Pt3S2 (Cmmm) by r2SCAN+rVV10 → heat of formation -0.11 eV per atom
CaHf2Sn4 (I4/mmm) by r²SCAN → heat of formation -0.30 eV per atom
ilmenite TiSnO3 by HSE06+D3 → heat of formation -2.41 eV per atom
Mo2Te3Se (P63/mmc) by r2SCAN+rVV10 → heat of formation -0.41 eV per atom
TiVC2 (I4_1/amd) by PBEsol → heat of formation -0.72 eV per atom
Ag3CuSi2Te6 (P-1) by r2SCAN+rVV10 → heat of formation -0.05 eV per atom
Ba5O3Se2 (Immm) by r2SCAN+rVV10 → heat of formation -2.58 eV per atom
CuSiTe2 (C2/m) by r2SCAN+rVV10 → heat of formation -0.01 eV per atom
cubic K2SiF6 by r²SCAN → heat of formation -3.42 eV per atom [lab value: formation enthalpy -2956 kJ/mol (298.15 K, National Bureau of Standards evaluated thermochemical data)]
tetragonal Ruddlesden–Popper La4Ni3O10 by r²SCAN → heat of formation -2.68 eV per atom
Ge4SeS7 (Cc) by optB86b-vdW → heat of formation -0.32 eV per atom
Ga6ON5 (P3m1) by r²SCAN → heat of formation -0.79 eV per atom
Heusler LiNi2Sn by r²SCAN → heat of formation -0.22 eV per atom
Bi2Mn2O7 (I-42d) by r2SCAN+U → heat of formation -1.61 eV per atom
Na2AlNbO5 (Ima2) by r²SCAN → heat of formation -2.75 eV per atom
La2AcRhO7 (Cmcm) by r²SCAN → heat of formation -2.81 eV per atom